1. initially bare Mo(110), after adsorbing 10.7 N per nm², reaction NH3(g) → N(surface) + 3/2 H2(g), 0.84 nm² cell: rev-vdW-DF2//r2SCAN+rVV10 (remark: r2SCAN+rVV10 missed its lab check; a rebuilt layer, which a real surface needn't reach) mean energy of reaction for building up this coverage from zero -0.68 eV
2. a 5-layer stack of WS2 in AbA BcB AbA BcB AbA stacking, sites lettered from the bottom, anions in capitals: rev-vdW-DF2 with spin-orbit coupling (remark: not checked against measurements) conduction band edge at a fraction 0.53 of the path from Γ to K with respect to the vacuum level above the slab -4.362 eV, projected weight of the lowest-energy conduction band state on layer 1 from the bottom 10 %, projected weight of the lowest-energy conduction band state on layer 2 from the bottom 20 %, projected weight of the lowest-energy conduction band state on layer 3 from the bottom 38 %, projected weight of the lowest-energy conduction band state on layer 4 from the bottom 20 %, projected weight of the lowest-energy conduction band state on layer 5 from the bottom 10 %
3. ThSi2-type BaGe₂, at the r2SCAN equilibrium geometry: PBEsol + Boltzmann transport with a constant mean free path (remark: not checked against measurements) transverse orbital magnetoresistance ratio averaged over three axes for field times mean free path of 100 T nm 3.7 %, transverse orbital magnetoresistance ratio averaged over three axes for field times mean free path of 1000 T nm 82 %, orbital Δρ/ρ (B ∥ I, three-axis average, Bℓ = 100 T nm) 2.0 %, orbital Δρ/ρ (B ∥ I, three-axis average, Bℓ = 1000 T nm) 32 %
4. bare tungsten(110), reaction Hf(MeCp)2Me(OMe) → Hf(MeCp)2(OMe)* + Me* (Hf(MeCp)2Me(OMe) = methoxo(methyl)bis(methylcyclopentadienyl)hafnium) at a full inhibitor layer of pyridine (bound by pyridine → C5H4N* + ½ H2; 4.7 per nm²), lateral cell area: 1.48 nm²: optB88-vdW//r2SCAN+rVV10 (remark: not checked against measurements; from a constrained structure, not a true saddle) transition-state level, with the zero of energy at the separated reactants 4.03 eV, surface reaction barrier starting from the adsorbed state 4.91 eV, shift of the transition-state energy by the inhibitor, inhibited less uninhibited surface, each at its best site 6.44 eV
5. the aqueous cleavage of the Si-N bond of SiF2-NH in the ring SiF2NH(SiH2NH)2 (a cluster model of silicon nitride) by acid hydrolysis with H3O⁺, 3 further explicit waters, etchant at 1 mol/L, an alternative to the lowest path found, associative path: PBE0-D3(BJ)/SMD//B3LYP-D4 (remark: this method missed its lab check; rough, as a constrained structure stands in for a saddle; ωB97M-V's Si-N barriers are far below those from measured etch rates) Gibbs energy of activation at 25 °C taken as the largest increase from the reactants or any preceding minimum 63.9 kJ/mol
6. aluminum adatom on platinum (111): RPBE (remark: the same calculation in r2SCAN+rVV10 missed its lab check on barriers) lowest-barrier direction's hop activation energy 0.229 eV
7. H/Si(001)-(2×1), H-covered everywhere but the reaction site, reaction Br* + H* → HBr(g) (recombinative desorption) at facing atoms of two dimer rows (Ge-Br and Ge-H), 2.36 nm² slab cell: RPBE//r2SCAN+rVV10 (remark: not checked against measurements; a state with two lone dangling bonds may have a lower, spin-polarized form) ΔE_rxn (separated products) 2.15 eV
8. amorphous oxide with a metal composition of In:Ga:Zn = 2:1:1, O atom (bonded to 2 In, 1 Ga and 1 Zn; 2.78 Å from the defect) at an O vacancy holding one H (charge -1; as H on metal; the missing O was bonded to 1 In, 1 Ga and 1 Zn; nearest metals In at 2.2 Å, In at 2.6 Å, Ga at 3.3 Å, Zn at 3.6 Å and Ga at 3.8 Å): DFT-r2SCAN (remark: such values missed their lab check; a learned potential made the glass; it may ionize in a larger cell; metals trap two of the electrons, and in HSE06 such forms are almost never as stable as charge +1; includes a lasting rearrangement of the glass) ¹⁷O quadrupolar coupling constant C_Q 3.36 MHz, η (EFG) 0.54
9. reaction TeCl(SH)(g) + e⁻ → TeCl⁺(g) + SH(g) + 2e⁻: r2SCAN-D4//ωB97X-D3(BJ) (remark: not checked against measurements) 0 K thermochemical threshold energy 11.01 eV
10. amorphous In-Zn-O with In:Zn = 2:1, O atom (bonded to 4 In at 2.14 to 2.33 Å), sample 2, generated by quenching, no defect introduced: r2SCAN with semicore states (remark: such values missed their lab check; a learned potential made the glass) ¹⁷O quadrupolar coupling constant C_Q 1.28 MHz
11. bare WC(0001), ending in W, inhibitor layer of aniline (bound by aniline → C6H6N* + ½ H2), lateral cell area: 0.88 nm²: RPBE//r2SCAN+rVV10 (remark: r2SCAN+rVV10 missed its lab check on layers' densities and losses; another form of the layer is likelier) saturation coverage, until sites run out or further molecules gain over 2.0 eV less than the first 3.4 molecules per nm²
12. gas-phase reaction Zn(tBu)Cl → ZnHCl + Me2C=CH2: PBE0-D3(BJ) (remark: not checked against measurements) heat of reaction at 298 K (ΔH, negative if exothermic) 84.1 kJ/mol, reaction entropy ΔS_r (298 K, 1 bar) 161 J/(mol K)
13. rutile-type NiF₂: RPBE//rev-vdW-DF2 (remark: open d shells are described poorly without a U; only collinear orders in a small cell were searched) M_tot per f.u. 0.00 μB, maximum atomic magnetic moment μ_max 1.64 μB [expt.: ordered moment 1.99 μB (for Ni, at a low temperature)]
14. Zn(acac)* → Zn* + acac* on the Rh(111) surface, acac: acetylacetonate: harmonic transition-state theory on rev-vdW-DF2 (remark: this method missed its lab check on barriers) log10 k_f(200 °C) in s⁻¹ 8.9, log10 k_f(300 °C) in s⁻¹ 9.5, log10 k_f(400 °C) in s⁻¹ 9.9, log10 of the site-normalized backward rate constant in s⁻¹ at unit coverages, 300 °C 10.0
15. gas-phase dissociation ZnCl(NEtMe)⁻ → ZnCl + NEtMe⁻: ωB97M-V//ωB97X-D3(BJ) (remark: not checked against measurements) dissociation energy (T = 0 K) 2.81 eV
16. Ge(111) with one Cl bonded to every outermost Ge atom, etch step (*Ge)2GeCl2 → the surface without it + GeCl2(g) (GeCl2 leaving; once the site has reacted with 1 HCl), lateral cell area of 1.25 nm²: transition-state theory on HSE06-D3(BJ)//r2SCAN+rVV10 (remark: r2SCAN+rVV10 missed its lab check on barriers; includes the strain of a crowded layer; its electronic state is in doubt; the products lie above the transition state) log10 k for crossing the barrier at 25 °C (k in s⁻¹) -5.0, log10 k for crossing the barrier at 250 °C (k in s⁻¹) 3.4, log10 k for crossing the barrier at 600 °C (k in s⁻¹) 7.9
17. α-Al2O3 in R-3c, N on O's site next to a vacancy of O, charge +1: DFT-r2SCAN Bader effective charge of an individual Al atom at a distance of 3.0 Å from the defect center 2.49 e, Bader effective charge of an individual O atom at a distance of 3.1 Å from the defect center -1.68 e, Bader effective charge of an individual Al atom at a distance of 3.1 Å from the defect center 2.48 e, Bader effective charge of an individual O atom at a distance of 3.4 Å from the defect center -1.67 e, Bader effective charge of an individual O atom at a distance of 3.5 Å from the defect center -1.67 e, 2-atom average of the O net atomic charge (Bader) at 3.6 Å from the defect center -1.67 e
18. gaseous MoCp(NH2), name: amido(cyclopentadienyl)molybdenum: binary-encounter-Bethe (BEB) theory on Hartree-Fock orbitals with an ωB97M-V threshold (remark: not checked against measurements; Hartree-Fock's electronic state may differ from DFT's) total electron ionization cross section at 50 eV 18.5 Å², total electron ionization cross section at 70 eV 19.4 Å², total electron ionization cross section at 100 eV 18.8 Å², total electron ionization cross section at 200 eV 14.9 Å², total electron ionization cross section at 500 eV 8.72 Å², total electron ionization cross section at 1000 eV 5.29 Å²
19. amorphous oxide with a metal composition of In:Ga:Zn = 4:2:3, O atom (bonded to 2 In and 2 Zn; 3.38 Å from the defect) at an O vacancy holding one H (charge -1; as H on metal; the missing O was bonded to 1 In, 1 Ga and 2 Zn; nearest metals In at 1.4 Å, In at 2.1 Å, In at 2.1 Å, Zn at 3.0 Å and Ga at 3.4 Å): LAK on r2SCAN geometries (remark: such values missed their lab check; a learned potential made the glass; metals trap two of the electrons, and in HSE06 such forms are almost never as stable as charge +1) ¹⁷O quadrupolar coupling constant C_Q -1.78 MHz
20. AbA BcB-stacked MoS₂ bilayer at 0° twist, stacking order: bottom → top, anions: uppercase, applied field: D/ε0 out of plane, positive direction: up, geometry: fixed, step: top vacuum − bottom vacuum, bare field drop: excluded: DFT (LDA) (remark: not checked against measurements) ΔV at D/ε_0 = -2 V/nm -2157.4 mV, ΔV at D/ε_0 = -1 V/nm -1120.9 mV, ΔV at D/ε_0 = -0.4 V/nm -499.1 mV, ΔV at D/ε_0 = 0 V/nm -84.5 mV, ΔV at D/ε_0 = 0.4 V/nm 330.1 mV, ΔV at D/ε_0 = 1 V/nm 951.7 mV
21. one H atom captured in an O vacancy in a-InGaZnO_x (In:Ga:Zn = 1:4:1), two H–Zn bonds (1.64 Å, 1.78 Å), first O neighbour of H at 2.44 Å, defect in the -1 charge state: DFT-r2SCAN (remark: a learned potential made the glass; this method's wavenumbers just missed their lab check) highest harmonic wavenumber of H 1584 cm^-1, H Bader charge -0.45 e
22. aqueous cleavage of the Si-N bond of SiF3-NHSiH3 (a cluster model of silicon nitride) by acetic acid, 3 additional explicit water molecules, 1 M etchant, associative mechanism: LC-ωPBE-D3(BJ)/SMD//B3LYP-D4 (remark: this method missed its lab check; no saddle was found, so a constrained structure stands in for it; in ωB97M-V/SMD it lies below a neighboring minimum, so is no barrier from that side) relative Gibbs energy of TS1 (Si-O formation, 25 °C, separated reactants taken as zero) 19.9 kJ/mol
23. solid Al(thf)Br3, molecular crystal, space group P21, an ordered model of a disordered crystal: rev-vdW-DF2 (remark: this method missed its lab check on differences between like compounds; this functional's sublimation energies depend on the pseudopotentials) static sublimation energy without vibrational contributions 107.1 kJ/mol, enthalpy of sublimation at 298 K 103.2 kJ/mol, energy cost of breaking up the lattice into free molecules without geometry relaxation 115.6 kJ/mol, single-molecule energy change on optimisation in vacuo from the solid-state geometry -8.4 kJ/mol
24. gaseous Co(SiCl3)(CO)3, name: tricarbonyl(trichlorosilyl)cobalt: B2GP-PLYP-D3(BJ)//ωB97X-D3(BJ) (remark: not checked against measurements; spin-contaminated) EA_vert 0.57 eV